DFT results

Crystal & Symmetry & System & experiment & Method & Result \\
\hline
CsNi$_2$Se$_3$ & #166 & - & - & r²SCAN+rVV10 & static dielectric constant 14 \\
Zr$_3$TaCN$_3$ & #123 & - & - & DFT (PBEsol) & phonon-limited resistivity at 300 K along the best direction 14.25 μΩ cm; ratio of the highest to the lowest resistivity by direction 1.08; resistivity at 300 K of a square wire 8 nm wide 21.3 μΩ cm \\
YRh$_2$Zn$_3$ & #35 & spin polarisation off & - & DFT (r2SCAN) & formation energy -0.6 eV per atom \\
LuBi2O4Br & P4/mmm & - & - & DFT (r2SCAN) & Fröhlich coupling α of the electrons 1.37; binding of the electrons' large polaron 60.6 meV; mean energy of the longitudinal polar phonons 44 meV; electronic permittivity behind the polarons 5.39; static permittivity behind the polarons 22.9 \\
LiZnNb$_3$O$_9$ & #158 & - & - & hybrid DFT (HSE06) & computed least direct gap 4.62 eV \\
SrMgRhH$_6$ & #216 & - & - & anisotropic Eliashberg theory in PBEsol & superconducting temperature by anisotropic Eliashberg theory 40.5 K \\
K2CdGe2F12 & P-4 & - & - & DFT (r2SCAN) & magnetic moment 0.0 μB per atom \\
ZnBe$_2$I$_4$Br$_2$ & #84 & - & - & r²SCAN+rVV10 & computed least direct gap 4.00 eV \\
Sr$_2$H$_2$S$_3$ & #164 & - & - & HSE06+D3 & formation energy -1.4 eV per atom \\
Li$_2$CuAlSb$_2$ & #115 & - & - & hybrid DFT (HSE06) & magnetic moment 0.0 μB per atom \\
CuTl$_2$ & #225 & - & - & DFT (r2SCAN) & density 11.15 g/cm³; cohesive energy 2.48 eV/atom; states at Fermi level 0.366 per eV per atom \\
SrPt$_3$Be$_2$ & #191 & - & - & DFT (PBEsol) & magnetic moment 0.0 μB per atom \\
Ba2LaN2Cl & Cm & no spin & - & r²SCAN+rVV10 & density 5.55 g/cm³; cohesive energy 4.87 eV/atom \\
InTe & #194 & gap: HSE06, wavelength: 589, thickness: 500 & InTe (P63/mmc): band gap 1.8 eV (film, 2 layers, scanning tunnelling spectroscopy) & HSE06 (with r²SCAN's spin-orbit coupling added) & computed band gap with spin-orbit coupling 0.83 eV; computed excess of the least direct gap over the band gap with spin-orbit coupling 0.00 eV \\
BaMgIn$_3$ & #119 & - & - & DFT (r2SCAN) & density 5.69 g/cm³; energy above competing phases -16 meV/atom; cohesive energy 2.69 eV/atom; states at Fermi level 0.32 per eV per atom \\
Ge2Sb2TeSe2S2 & P-3m1 & - & - & optB86b-vdW & density 5.46 g/cm³; energy above competing phases 64 meV/atom \\